DFT results

## Cd2Hg3Zn2Te7 (#1), Li substitutional on Hg (site 3 of 3), 1 in 6
HSE06 results
calculated largest energy gap near the Fermi level: 1.095 eV
calculated ε(lowest unoccupied) − ε(highest occupied): 0.000 eV

## In2GaBP4 (Pm), neutral Li interstitial, 32-atom cell
HSE06 results
calculated largest energy gap near the Fermi level: 0.264 eV
calculated ε(lowest unoccupied) − ε(highest occupied): 0.264 eV
maximum atom-resolved spin moment: 0.265 Bohr magnetons

## cubic double perovskite strontium aluminum tantalate, Fe substitutional on Ta, 1 in 4
HSEsol results
calculated largest energy gap near the Fermi level: 2.350 eV
calculated ε(lowest unoccupied) − ε(highest occupied): 2.350 eV
total spin magnetic moment of the cell: 3 Bohr magnetons
maximum atom-resolved spin moment: 2.697 Bohr magnetons

## Ca3SiO (#74), Pd substitutional on Ca (10-fold site), 1 in 18
HSE06 results
calculated largest energy gap near the Fermi level: 0.573 eV
calculated ε(lowest unoccupied) − ε(highest occupied): 0.000 eV
lab value: undoped Ca3SiO (Imma): band gap = 0.87 eV (powder, diffuse reflectance)

## CdZn3O4 (#166)
PBEsol+D3 results
calculated largest energy gap near the Fermi level: 0.401 eV
calculated ε(lowest unoccupied) − ε(highest occupied): 0.401 eV
lab value: CdZn3O4 (alloy, P63mc): band gap = 2.46 eV (film, near-band-edge luminescence)

## Ca2SnO4 (dicalcium stannate) (#55), Te substitutional on Ca, 1 in 8
HSE06 results
calculated largest energy gap near the Fermi level: 2.695 eV
calculated ε(lowest unoccupied) − ε(highest occupied): 2.695 eV
lab value: undoped Ca2SnO4 (Pbam): band gap = 5.05 eV

## epsilon-indium(II) selenide (#187), Au substitutional on In (site 2 of 2), 1 in 16
DSH results
remark: doubtful
calculated largest energy gap near the Fermi level: 0.637 eV
lab value: undoped InSe (P-6m2): band gap = 1.31 eV (4 K, near-band-edge photoluminescence peak)

## Ca2Nb2O7 (calcium pyroniobate) (#227), Sr substitutional on Ca, 1 in 8
GW (G0W0 from HSE06) results
calculated largest energy gap near the Fermi level: 3.414 eV
calculated ε(lowest unoccupied) − ε(highest occupied): 3.414 eV
lab value: undoped Ca2Nb2O7 (phase not stated): band gap = 4.3 eV (powder)

## ScZn2BiO6 (#146), Cu substitutional on Zn (site 2 of 2), 1 in 8
HSE06 results
remark: doubtful
calculated largest energy gap near the Fermi level: 2.205 eV

## Y2Sc3In3N8 (#115), neutral Y-on-In antisite (site 1 of 3), 32-atom cell
SCAN+rVV10 results
calculated largest energy gap near the Fermi level: 1.159 eV
calculated ε(lowest unoccupied) − ε(highest occupied): 1.159 eV

## TiMo2Se2Te4 (#156), Br substitutional on Te (site 2 of 4), 1 in 16
M06-SX results
calculated largest energy gap near the Fermi level: 0.649 eV
calculated ε(lowest unoccupied) − ε(highest occupied): 0.000 eV
total spin magnetic moment of the cell: 1 Bohr magnetons
maximum atom-resolved spin moment: 0.156 Bohr magnetons

## Rb2CuTaSe4 (#2), Zn substitutional on Cu, 1 in 4
N12 results
calculated largest energy gap near the Fermi level: 1.895 eV
calculated ε(lowest unoccupied) − ε(highest occupied): 0.000 eV

## Cd2OS (#62)
r²SCAN+D4 results
calculated largest energy gap near the Fermi level: 0.689 eV
calculated ε(lowest unoccupied) − ε(highest occupied): 0.689 eV

## Ga2Al3P5 (#119)
M11 results
calculated largest energy gap near the Fermi level: 6.998 eV
calculated ε(lowest unoccupied) − ε(highest occupied): 6.998 eV

## ScAgSnS4 (#74)
r²SCAN results
calculated largest energy gap near the Fermi level: 0.364 eV
calculated ε(lowest unoccupied) − ε(highest occupied): 0.364 eV

## YScN2 (#160), neutral Sc vacancy defect (site 2 of 4), 48-atom cell
HSE06 results
remark: doubtful: the moment doesn't fit the electron count, so bands are partly filled on this k-mesh
calculated largest energy gap near the Fermi level: 0.743 eV
calculated ε(lowest unoccupied) − ε(highest occupied): 0.000 eV
total spin magnetic moment of the cell: 1.5 Bohr magnetons
maximum atom-resolved spin moment: 0.274 Bohr magnetons

## M-YTaO4 (C2/c)
r²SCANh results
calculated largest energy gap near the Fermi level: 5.525 eV
calculated ε(lowest unoccupied) − ε(highest occupied): 5.525 eV
lab value: band gap = 5.0 eV (transmittance)

## La2HfO5 (#15)
HSE06 results
calculated largest energy gap near the Fermi level: 4.878 eV
calculated ε(lowest unoccupied) − ε(highest occupied): 4.878 eV

## distorted-rutile niobium(IV) oxide (#88)
TASK results
calculated largest energy gap near the Fermi level: 0.958 eV
calculated ε(lowest unoccupied) − ε(highest occupied): 0.958 eV
lab value: band gap = 0.88 eV

## Fr2RbBiF6 (Fm-3m), neutral Rb-on-Fr antisite, 40-atom cell
HSE06 results
calculated largest energy gap near the Fermi level: 5.998 eV
calculated ε(lowest unoccupied) − ε(highest occupied): 5.998 eV

## monoclinic barium carbonate (#11)
DSH results
calculated largest energy gap near the Fermi level: 8.954 eV
calculated ε(lowest unoccupied) − ε(highest occupied): 8.954 eV

## Mg2SnSiN4 (#17), neutral N vacancy defect (next to 1 Si), 32-atom cell
HSE06 results
calculated largest energy gap near the Fermi level: 1.777 eV
calculated ε(lowest unoccupied) − ε(highest occupied): 0.648 eV
total spin magnetic moment of the cell: 1 Bohr magnetons
maximum atom-resolved spin moment: 0.098 Bohr magnetons

## Na2CdSnS4 (I-4)
r²SCAN+D3(BJ) results
calculated largest energy gap near the Fermi level: 2.458 eV
calculated ε(lowest unoccupied) − ε(highest occupied): 2.458 eV

## RbInMo2O8 (rubidium indium molybdate) (#164), F substitutional on O (1-fold site), 1 in 24
HSE06 results
calculated largest energy gap near the Fermi level: 2.976 eV
calculated ε(lowest unoccupied) − ε(highest occupied): 2.601 eV
total spin magnetic moment of the cell: 1 Bohr magnetons

## TaNbO5 (#9), neutral O vacancy defect (site 5 of 5), 28-atom cell
PBEsol results
remark: doubtful: two programs disagree under PBEsol
calculated largest energy gap near the Fermi level: 2.309 eV

## MgCdZn4S6 (#156), neutral Zn vacancy defect (site 2 of 4), 36-atom cell
r²SCAN+D3(BJ) results
remark: doubtful: the moment doesn't fit the electron count, so bands are partly filled on this k-mesh
calculated largest energy gap near the Fermi level: 2.082 eV
calculated ε(lowest unoccupied) − ε(highest occupied): 0.000 eV

## orthorhombic perovskite yttrium orthoscandate
MS1 results
calculated largest energy gap near the Fermi level: 5.236 eV
calculated ε(lowest unoccupied) − ε(highest occupied): 5.236 eV
lab value: YScO3 (phase not stated): band gap = 5.8 eV (film, co-sputtered on Ge)

## Cs2SCl4Br2 (I4/mmm), I substituting for Br, 1 in 8
r²SCAN+rVV10 results
calculated largest energy gap near the Fermi level: 1.724 eV
calculated ε(lowest unoccupied) − ε(highest occupied): 1.724 eV

## β-NaFeO2-type zinc germanium dinitride
HSE06 results
calculated largest energy gap near the Fermi level: 3.292 eV
calculated ε(lowest unoccupied) − ε(highest occupied): 3.292 eV
lab value: band gap = 3.4 eV (direct)

## MgCd3Sn2O8 (#44)
LDA results
calculated largest energy gap near the Fermi level: 0.646 eV
calculated ε(lowest unoccupied) − ε(highest occupied): 0.646 eV

## InAl3P4 (#6), Si substitutional on Al (site 2 of 3), 1 in 12
HSE06 results
calculated largest energy gap near the Fermi level: 2.143 eV
calculated ε(lowest unoccupied) − ε(highest occupied): 0.000 eV

## Mg2SiO4 (P-3m1), Sn substituting for Si, 12.5% Sn
HISS results
calculated largest energy gap near the Fermi level: 6.807 eV
calculated ε(lowest unoccupied) − ε(highest occupied): 6.807 eV
lab value: undoped Mg2SiO4 (forsterite, olivine, Pnma): band gap = 8.8 eV (approximate)